Computed values

In experiments on Cs2MgGe3Se8 (P212121), the band gap is 2.04 eV (orthorhombic). When Cs2MgGe3Se8 [P212121] (on the r2SCAN+rVV10 structure) is calculated with r²SCAN+rVV10 with independent particles and HSE06's gap, where absorption reaches 1 per μm, the calculated optical bandgap is 2.61 eV.
In experiments on HgIn2Te4 (I-42m), the band gap is 0.9 eV (defect stannite, single crystal, 300 K, direct, E perpendicular to c, electroreflectance). We ran G0W0 and the Wannier-Mott model, for the lowest exciton, which may be dark or indirect on defect stannite HgIn₂Te₄ (at the r2SCAN+rVV10 geometry) (remark: with the binding by the Wannier–Mott model) and found that its calculated optical bandgap is 1.33 eV.
As measured, RbPb2Br5 (I4/mcm) has an optical gap of 3.47 eV (polarized optical absorption edge). We ran G0W0 and the Bethe-Salpeter equation, for the lowest exciton, which may be dark or indirect on RbPb₂Br₅ [I4/mcm] (at the r2SCAN+rVV10 geometry) (remark: estimated for the indirect exciton, with the direct one at 4.51 eV) and found that its calculated optical bandgap is 4.36 eV.
In the lab, LiInS2 (Pna21) shows a band gap of 3.59 eV (298 K). When lithium indium disulfide (LiInS₂) [Pna2₁] (r2SCAN-optimized structure) is calculated with G0W0 and the Wannier-Mott model, for the lowest exciton, which may be dark or indirect (remark: with the binding by the Wannier–Mott model), the calculated optical bandgap is 3.75 eV.
When Ag5SbS4 (Cmc21) is measured, the band gap is 1.62 eV (stephanite, powder, diffuse reflectance spectroscopy). We ran r²SCAN with independent particles and HSE06's gap, where absorption reaches 1 per μm on stephanite (Ag₅SbS₄) (r2SCAN-optimized structure) and found that its calculated optical bandgap is 1.75 eV.
In experiments on RbF (Fm-3m), the band gap is 10.3 eV. We ran r²SCAN with independent particles and HSE06's gap, where absorption reaches 1 per μm on B1 rubidium fluoride (r2SCAN-optimized structure) (remark: by direct transitions alone, 0.15 eV above the indirect gap) and found that its calculated optical bandgap is 7.79 eV.
We ran G0W0 and the Wannier-Mott model, for the lowest exciton, which may be dark or indirect on BiPS4 [Ibca] (on the r2SCAN+rVV10 structure) (remark: with the binding by the Wannier–Mott model) and found that its calculated optical bandgap is 2.41 eV.
In the lab, Mg2Ge (Fm-3m) shows a band gap of 0.53 eV (300 K, indirect). We ran r²SCAN with independent particles and G0W0's gap, where absorption reaches 1 per μm on antifluorite dimagnesium germanide (r2SCAN-optimized structure) (remark: by direct transitions alone, 1.24 eV above the indirect gap) and found that its calculated optical bandgap is 2.00 eV.